* rhombohedral La2Au [R-3m], cell parameters taken from La2Rh: PBEsol (remark: doubtful: it relaxed to a cell whose proportions differ from the given one's by over 8%) ρλ figure of merit for basal-plane transport 14.37 10⁻¹⁶ Ω m², ρ0 × λ (∥ c) 12.39 10⁻¹⁶ Ω m²
* beta-TaNO [P21/c], +0.8% biaxial strain in the (010) plane: r2SCAN mean atomic volume 11 Å³/atom; vs experiment: unstrained TaNO (P21/c): volume 10.66 Å³/atom (diffraction)
* tetragonal Sc6Ag4AlIn [I4/mmm]: r2SCAN+rVV10 ΔHf -0.4 eV per atom
* Ba2GaAl7 [P-4m2]: WC (remark: doubtful) density of states within about 0.2 eV of the Fermi energy 0.249 states/eV per atom
* trigonal Pt3Au2 [P-3m1]: HSE06 bulk elastic modulus 216 GPa
* tetragonal TiTaGe [I4/mmm]: PET-OMat-S (machine-learned potential) isotropic shear modulus μ (Hill approximation) 34.54 GPa, modulus of elasticity (Hill average) 95.88 GPa, C11 169.2 GPa, C12 164.2 GPa, C13 81.43 GPa, C33 292.4 GPa
* monoclinic Re3S2SeTe3 [Cm], at 6 GPa: r2SCAN+rVV10 density of states within about 0.2 eV of the Fermi energy 0.421 states/eV per atom
* monoclinic MgAu2F8 [C2/m]: r2SCAN+rVV10 mean atomic volume 13 Å³/atom; vs experiment: MgAu2F8 (P21/c): volume 14.02 Å³/atom (diffraction)
* hexagonal ScInS2 [P6_3/mmc], (0001) biaxial strain, ε = -3%: LDA calculated Eg 0.4 eV
* tetragonal BiCuOS [P4/nmm]: PBEsol ΔHf -0.7 eV per atom
* monoclinic Sb4Se4ICl3 [Cm]: r2SCAN+D3(BJ) mass density 4.817 g/cm^3, mean distance to the closest neighbouring atom 2.749 angstrom, unit-cell parameter a 25.41 angstrom, b lattice parameter 4.008 angstrom, lattice constant c 7.039 angstrom, β (conventional cell) 94.68 degrees
* rhombohedral Zr2V3Mn [R-3m]: PET-OMat-S (machine-learned potential) isotropic shear modulus μ (Hill approximation) 40.78 GPa, modulus of elasticity (Hill average) 111.5 GPa, C11 191.2 GPa, C12 95.60 GPa, C13 118.8 GPa, C33 224.5 GPa
* tetragonal Hf6ZrTiPd4 [I4mm]: HSE06 density of states within about 0.4 eV of the Fermi energy 0.541 states/eV per atom, Hf3TiPd2–Hf3ZrPd2 mixing energy (P4mm endmembers as reference) 5.476 meV/atom
* tetragonal ScAg2Si2 [I4/mmm]: PBEsol+U mean atomic volume 17 Å³/atom
* cubic Mn2CoIn [F-43m]: optB88-vdW (remark: not the ground state) mean atomic volume 15 Å³/atom
* orthorhombic V3Nb3Pt2 [Pmm2]: HSE06 mean atomic volume 15 Å³/atom